Calculated properties

Within r²SCAN, TaTiPt10 in Pmmm, #47 is found to have a cell volume per atom of 15.4 Å³ per atom.

C6H12N2S4 in P-1, #2 (at 4 GPa) was studied in HSE06+D3(BJ), where its cell volume per atom equals 8.9 Å³ per atom.

Within HSE, Ir4As4TeS3 in R3 is found to have a cell volume per atom of 17.0 Å³ per atom.

Within MACE-MPA-0 (machine-learned potential), Mn3STe2 in P3m1 is found to have a cell volume per atom of 29.6 Å³ per atom.

spinel Co3Se4 in Fd-3m was studied in BEEF-vdW, where its cell volume per atom equals 17.5 Å³ per atom. Measurements on Co3Se4 (C2/m) find a volume of 16.29 Å³/atom (diffraction).

ordered MgZr0.5Ti0.5O3 in R3, #146 (+2.4% biaxial strain in the (11-20) plane) was studied in rigid-ion Morse (force field), where its cell volume per atom equals 11.3 Å³ per atom.

InAl3BAs5 in R3m, #160 was studied in AM05, where its cell volume per atom equals 22.4 Å³ per atom.

Cs2Cd2SbBi in P4mm, #99 was studied in GGA-PBEsol, where its cell volume per atom equals 36.4 Å³ per atom.

Within r²SCAN, La2YScO6 in P2_1/c, #14 is found to have a cell volume per atom of 14.3 Å³ per atom.

Within rVV10, CH4P2S in P2_12_12, #18 (at 0.5 GPa) is found to have a cell volume per atom of 14.4 Å³ per atom.

PbCd4Se5 in Imm2, #44 (-4.5% uniaxial strain along [001]) was studied in PET-MAD-S 1.6+D3(BJ) (machine-learned potential), where its cell volume per atom equals 30.0 Å³ per atom.

WAs2 in C2/m, #12 was studied in PET-MAD-S 1.6 (machine-learned potential), where its cell volume per atom equals 17.1 Å³ per atom.

FeCoPt4 in P21/m was studied in r²SCAN, where its cell volume per atom equals 14.3 Å³ per atom.

Be2Zn3S3Te2 in R3m, #160 was studied in MACE-MPA-0 (machine-learned potential), where its cell volume per atom equals 21.2 Å³ per atom.

Within SevenNet-0+D3(BJ) (machine-learned potential), Cs2PdF3Br in Amm2 (-1.5% biaxial strain in the (001) plane) is found to have a cell volume per atom of 26.3 Å³ per atom.

Within PET-MAD-S 1.6 (machine-learned potential), NaNbWO6 in P-42_1m, #113 (+1% biaxial strain in the (001) plane) is found to have a cell volume per atom of 12.5 Å³ per atom.